First-principles data

- Li3Ga(BO3)2 (space group P-1): r2SCAN static relative permittivity 6.3
- MgCO3 (space group P321, trigonal): r2SCAN static relative permittivity 6.8; vs experiment: MgCO3 (R-3c): static permittivity = 8.1 (298 K)
- LiMnAsO4 (space group Pnma): r²SCAN+U and HSE06 static relative permittivity 9.1
- Ca2MgWN4 (space group Pmn21): r2SCAN static relative permittivity 9.8
- Ga2Mg2SrN4 (space group Cm, monoclinic): r2SCAN static relative permittivity 15.9
- SnRhSbO6 (space group P4_2nm, tetragonal): r2SCAN static relative permittivity 10.8
- Sc(TeO3)F (space group Pnna): r2SCAN static relative permittivity 12.2
- MnNa6S4 (space group P6_3mc, hexagonal): r²SCAN and HSE06 static relative permittivity 7.9
- MoLa3O7 (space group P2_12_12_1, orthorhombic): r²SCAN+U and HSE06 static relative permittivity 27.9
- NaCsGeF6 (space group Pbcm, orthorhombic): r2SCAN static relative permittivity 5.8
- CdCu2SiTe2S2 (space group Fmm2, orthorhombic): r2SCAN static relative permittivity 11.8
- orthorhombic KSCN: r2SCAN static relative permittivity 5.6; vs experiment: static permittivity = 7.9 (295 K, dielectric measurement at 2 MHz)
- Sn2ClF3 (space group P2_13, cubic): r2SCAN static relative permittivity 32.5
- Y2SiO4Se (space group Pbcm, orthorhombic): r2SCAN static relative permittivity 19.0
- BiBO3 (space group P21/c): r2SCAN static relative permittivity 17.2
- betaII-FeLi2SiO4: r²SCAN+U and HSE06 static relative permittivity 6.7
- InSbS (space group Cm): r²SCAN and r²SCAN+rVV10 static relative permittivity 16.3
- Ca3Al3TaSi2O14 (space group P321): r2SCAN static relative permittivity 14.5; vs experiment: static permittivity = 13.5 (in the basal plane, 295 K, free)
- WCrSr2O6 (space group P2_1/c, monoclinic): r²SCAN+U and HSE06 static relative permittivity 21.3
- VTaMg2O6 (space group R3, rhombohedral): r²SCAN+U and HSE06 static relative permittivity 21.0
- IrFeSrO5 (space group P-1, triclinic): PBEsol+U static relative permittivity 21.5
- cubic perovskite SrGeO3: r2SCAN static relative permittivity 20.4; vs experiment: static permittivity = 100 (perovskite, approximate, powder compact, capacitance at 100 kHz, decompressed high-pressure phase, far-IR reflectivity and capacitance)
- SnAg2BaF8 (space group P2/m, monoclinic): r2SCAN static relative permittivity 8.4
- CsTeF5 (space group Pnma): r2SCAN static relative permittivity 6.0
- V2BaO6 (space group P2_1/c, monoclinic): r2SCAN static relative permittivity 37.0; vs experiment: V2BaO6 (phase not stated): static permittivity = 11.2 (ceramic, microwave frequency)
- wurtzite ZnSe: r2SCAN static relative permittivity 9.3; vs experiment: ZnSe (zincblende, F-43m): static permittivity = 9.2
- BaS4O13 (space group C2/c): r2SCAN static relative permittivity 6.4
- Sn2Rb2O3 (space group R-3m, rhombohedral): r2SCAN static relative permittivity 9.0
- Zn2P2Se6 (space group C2/m): r²SCAN and r²SCAN+rVV10 static relative permittivity 15.2
- BiSrO2Cl (space group Cmcm, orthorhombic): r2SCAN static relative permittivity 13.9
- Sr(NO3)2 (space group Fdd2): r2SCAN static relative permittivity 9.2; vs experiment: Sr(NO3)2 (Sr(NO3)2 structure, Pa-3): static permittivity = 5.18 (single crystal, 298 K)
- AlGaCu2Se4 (space group I-42m, tetragonal): r2SCAN static relative permittivity 10.4